Formula & Space group & System & experiment & Method & Remark & Result \\
\hline
Sc2S3 & Fddd & Pt on the Sc site (site 1 of 2), 1 in every 16 substituted & undoped Sc2S3 (Fddd): band gap = 2.53 eV (powder, diffuse reflection spectroscopy) & HISS & - & calculated max. energy gap near E_F 1.322 eV; calculated energy gap between occupied and unoccupied states 1.322 eV; net μ_spin per cell 1 Bohr magnetons; largest atomic spin magnetic moment 0.484 Bohr magnetons \\
Hg2Zn4SeTe5 & P3m1 & Au on the Zn site (site 1 of 4), 1 in every 12 substituted & - & HSE06 & doubtful & calculated max. energy gap near E_F 0.640 eV \\
NaBe4As3 & P4/mmm & neutral H interstitial, 64-atom simulation cell & - & DD-r²SCANH & - & calculated max. energy gap near E_F 1.051 eV; calculated energy gap between occupied and unoccupied states 1.051 eV; net μ_spin per cell 1 Bohr magnetons \\
CuC2N3 & Cmcm & - & - & LDA & - & calculated max. energy gap near E_F 2.052 eV; calculated energy gap between occupied and unoccupied states 2.052 eV \\
B4P3As & Amm2 & neutral Cu interstitial, 32-atom simulation cell & - & PBEsol & - & calculated max. energy gap near E_F 0.965 eV; calculated energy gap between occupied and unoccupied states 0.000 eV \\
Gd3AlO6 & Cmc21 & neutral O vacancy (site 4 of 4), 40-atom simulation cell & - & DD-r²SCANH & - & calculated max. energy gap near E_F 3.934 eV; calculated energy gap between occupied and unoccupied states 2.096 eV; net μ_spin per cell 84 Bohr magnetons; largest atomic spin magnetic moment 6.955 Bohr magnetons \\
β-MgMoO4 & C2/m & Zn substituting for Mg (site 2 of 2), 1 in 4 & MgMoO4 (C2/m): optical gap = 4.97 eV (the energy at which the edge's Urbach tails converge, from 100 to 500 K, by optical absorption, on a single crystal) & HSE06 & - & calculated max. energy gap near E_F 5.058 eV; calculated energy gap between occupied and unoccupied states 5.058 eV \\
Ga4PAs3 & P-4m2 & - & Ga4PAs3 (alloy, F-43m): band gap = 1.72 eV (film, photoluminescence) & HSE06 & - & calculated max. energy gap near E_F 1.688 eV; calculated energy gap between occupied and unoccupied states 1.688 eV \\